DFT results

Calculations on potassium hexafluorouranate(IV) [P6̄2m] with GGA-PBEsol yield a largest local magnetic moment (spin contribution) of 1.671 μB.
Calculations on Cu₂MnSiSSe₃ [Cm] (in the unit cell of Cu₂CdSiSSe₃) with TPSS yield a largest local magnetic moment (spin contribution) of 4.306 μB.
Calculations on MoRuIrO₆ [P3̄m1] with HSE yield a largest local magnetic moment (spin contribution) of 1.815 μB.
With r²SCAN, we obtain for cubic perovskite cesium manganese trichloride (biaxial ε∥ = +3%, (001) plane) a largest local magnetic moment (spin contribution) of 4.373 μB.
With HSEsol, we obtain for Bi₂RuAlO₆ [R3̄] (+1.5% (0001) biaxial strain, out-of-plane dimension fixed) a largest local magnetic moment (spin contribution) of 0.774 μB.
Calculations on RbCrSe₂ [R3̄m] (90° magnetic spiral) with PBEsol+U yield a largest local magnetic moment (spin contribution) of 3.135 μB and an energy relative to the ferromagnetically initialized state of 90.51 meV per Cr atom.
Calculations on SrBiFeNbO₆ [R3] with MS2 yield a largest local magnetic moment (spin contribution) of 3.632 μB.
Calculations on α-nickel(II) molybdate (+2.4% (001) biaxial strain, out-of-plane dimension fixed) with r²SCAN yield a largest local magnetic moment (spin contribution) of 1.681 μB, a strain energy per atom of 12.14 meV atom⁻¹ and a mean in-plane stress σ∥ (positive = tensile) of 6.216 GPa. When unstrained NiMoO4 (C2/m) is measured, the ordered moment is 1.45 μB (for Ni, 1.5 K, neutron powder diffraction).